We ran rVV10 on TiS3 (space group Cmcm, orthorhombic) and found that its average volume per atom is 19.3 Å³/atom. In experiments on TiS3 (P21/m), the volume is 18.12 Å³/atom (293 K, diffraction).